- Ir4ZnGa3 (P4/mmm): SCAN+rVV10 reflectance R at λ = 589 nm 46.19 %, 589 nm refractive index 2.952, k (589 nm) 2.515, 193 nm refractive index 2.556, k (193 nm) 1.579
- Ni4Al (I4/m): PBEsol average volume per atom 10.8 Å3/atom
- CuSc6TeSe (P-6): PBEsol N(E) within ~0.4 eV of EF 1.117 states/eV per atom
- HfZnCuLiS4 (P222), uniaxial [010] strain of +1%: r²SCAN electron effective mass m* 0.53 m_e
- MoRu3 (Pmm2), +1% uniaxial strain along [010]: BLYP N(E) within ~0.2 eV of EF 0.941 states/eV per atom, Fermi velocity averaged over the Fermi surface 4.578 10⁵ m/s
- NbYN2 (P3m1), P3m1 ordering, 25% unlike pairs: PBEsol+DMFT largest long-lived d-shell local moment in the paramagnetic state 0.074 μ_B, max. d-shell μ_inst 1.595 μ_B, quasiparticle mass enhancement 1.095
- MgCaRb2As2 (P-4m2): HSE06 formation energy -0.84 eV per atom
- Ni3Ir8 (C2/m): optB88-vdW N(E) within ~0.4 eV of EF 1.208 states/eV per atom
- RhZnTe (F-43m), (110) plane strained biaxially by +2.4%: LDA+SOC Fermi velocity averaged over the Fermi surface 5.692 10⁵ m/s
- BaSi2 (P4332), +0.75% biaxial strain in the (001) plane: PBEsol average volume per atom 24.9 Å3/atom [lab value: unstrained BaSi2 (P-3m1): volume = 25.20 Å³/atom (diffraction)]
- Ge2W (I4/mmm): HSE03 N(E) within ~0.2 eV of EF 0.143 states/eV per atom
- TiNiAl6 (C2), -2.4% uniaxial strain along [100]: CHGNet 0.3.0 (machine-learned potential) uniaxial stress (tension positive) -0.917 GPa
- Mn2Ru4SiGe (P4/mmm): HSE06 compression modulus 235 GPa
- GaInAg2Y4 (R-3m): MS0 formation energy -0.56 eV per atom
- In2Au2Sb (P3m1): r²SCAN unit-cell parameter a 4.469 angstrom, c-axis lattice parameter 7.089 angstrom, ρ 10.09 g cm⁻³, mean nearest-neighbour (NN) spacing 2.835 angstrom
- In2Bi2Sb2Te9 (C2/m): PET-OMAD-S (machine-learned potential) (remark: doubtful: it includes the strain energy of another functional's geometry) formation energy -0.20 eV per atom